First-principles data

1. HFeS2 (Cmcm, #63), external pressure of 12 GPa: GGA-PBE (remark: doubtful) density of states within about 0.2 eV of the Fermi level 0.735 states/eV per atom
2. MgZn2O3 (P3m1, #156), ε_biax = +1.5% in the (0001) plane: HSE06@PBE calculated band gap 2.95 eV; vs measured: MgZn2O3 (alloy, P63mc): band gap 3.99 eV (film, optical transmission)
3. CSi2O6 (C222, #21): r²SCAN (remark: doubtful) hole mass (harmonic mean over directions) 2.422 m_e
4. IrPtGeSi (Pm, #6), ε_biax = +0.5% in the (010) plane: GGA-PBE density of states within about 0.2 eV of the Fermi level 0.169 states/eV per atom, energy relative to the unstrained cell 0.664 meV/atom, mean in-plane stress, positive in tension 1.407 GPa
5. Co4InP (P-6m2, #187): SevenNet-0 (machine-learned potential) volume 12.1 Å³/atom
6. LiAgTa2O6 (R3, #146), ε_biax = -3% in the (0001) plane: GGA-PBE energy relative to the unstrained cell 15.73 meV/atom, mean in-plane stress, positive in tension -7.031 GPa
7. TaN (P63/mmc): PBE+rVV10L (remark: doubtful: it includes the strain energy of another functional's geometry) energy of formation -1.04 eV/atom; vs measured: TaN (phase not stated): formation enthalpy -252.3 kJ/mol (298 K)
8. GeSi2N4 (Pm), +3% shear strain between [010] and [100]: GGA-PBE hole mass (harmonic mean over directions) 1.176 m_e, energy relative to the unstrained cell 2.739 meV/atom, shear stress 2.588 GPa